Computed values

| crystal | symmetry | case | functional | result | observed |
|---|---|---|---|---|---|
| monoclinic La2SnO | C2/c, no. 15 | - | HSEsol | total magnetic moment per atom 0.00 Bohr magnetons per atom | - |
| tetragonal Sr2NiRuO6 | P4/mbm, no. 127 | - | DFT (r2SCAN) | ρ 6.16 g/cm^3; energy above the convex hull of competing phases 54 meV/atom; cohesive energy 5.16 eV/atom; density of states at the Fermi energy 0.20 per eV per atom | - |
| trigonal MnTiN2 | P-3m1, no. 164 | - | DFT (r2SCAN) | compression modulus 221 GPa | - |
| monoclinic Rb2Hf5TaN9 | Cm, no. 8 | - | DFT (r2SCAN) | shear modulus 61 GPa; modulus of elasticity in tension 155 GPa | - |
| hexagonal ditantalum pentoxide | P6_3/mmc, no. 194 | - | DFT (r2SCAN) | energy gain on self-trapping of an excess electron 0.11 eV; self-trapped electron level depth 0.77 eV; energy gain from electron self-localization on a metal or metalloid atom 0.11 eV | - |
| (110)-oriented cubic TiAu12 surface | Im-3, no. 204 | - | DFT (r2SCAN) | work function Φ 4.73 eV | - |
| tetragonal Sc4Ti15WN20 | P4/m, no. 83 | - | DFT (r2SCAN) | atomic volume 9.8 Å³ per atom | - |
| monoclinic ScGaO3 | C2/m, no. 12 | - | hybrid DFT (HSE06) | calculated E_g 5.31 eV | - |
| PdSnTe | P213 | (211) surface | DFT (r2SCAN) | E_surf 0.70 J m⁻² | - |
| cubic Y2Co2O7 | Fd-3m, no. 227 | - | r²SCAN+U | largest atomic magnetic moment 1.12 μB; magnetisation μ_0M 0.00 T; E(lowest non-FM order) − E(FM) -13 meV per magnetic atom | - |
| hexagonal Al2Cr3N6 | P6_322, no. 182 | - | DFT (r2SCAN) | atomic volume 8.4 Å³ per atom | - |
| K2TaNiAs2 | P-4m2 | - | r²SCAN+rVV10 | E_f -0.48 eV/atom | - |
| half-Heusler ScNiSb | - | - | DFT (r2SCAN) | ρ 6.67 g/cm^3; energy above the convex hull of competing phases -239 meV/atom; cohesive energy 4.73 eV/atom | - |
| (120)-oriented monoclinic RuOs3P8 surface | P2/m, no. 10 | - | DFT (r2SCAN) | E_surf 1.74 J m⁻² | - |
| tetragonal Pr3Nd2Pt2Bi | I-42m, no. 121 | species: O2 | DFT (r2SCAN) | exothermicity of the O2 uptake reaction 11.81 eV per molecule; gravimetric O2 uptake in the first step 1.3 % | - |
| AgMo2(PO4)3 | C2/c | (100) surface | r²SCAN+rVV10 | work function Φ 5.84 eV | - |
| quartz-type germanium(IV) oxide | - | - | hybrid DFT (HSE06) | atomic volume 14.1 Å³ per atom | volume = 13.54 Å³/atom (298 K, diffraction) |
| (152)-oriented orthorhombic Be4BPS4 surface | Pmn2_1, no. 31 | - | DFT (r2SCAN) | E_surf 0.86 J m⁻² | - |
| tetragonal ScHfN2 | P4/nmm, no. 129 | - | DFT (r2SCAN) | shear modulus 185 GPa; modulus of elasticity in tension 444 GPa | - |
| tetragonal Y7BiN7 | P4/mmm, no. 123 | - | DFT (r2SCAN) | atomic volume 15.8 Å³ per atom | - |
| tetragonal TbScPd | I4_1/amd, no. 141 | - | DFT (r2SCAN) | compression modulus 82 GPa | - |
| monoclinic copper(I) hexafluoroarsenate | C2/m, no. 12 | - | hybrid DFT (HSE06) | calculated minimum vertical gap between the valence and conduction bands 1.15 eV | - |
| orthorhombic TiPd5In4 | Cmmm, no. 65 | - | DFT (r2SCAN) | compression modulus 135 GPa | - |
| rhombohedral Li2CaHf2N4 | R-3m, no. 166 | - | DFT (r2SCAN) | energy above the convex hull of competing phases 0 meV/atom | - |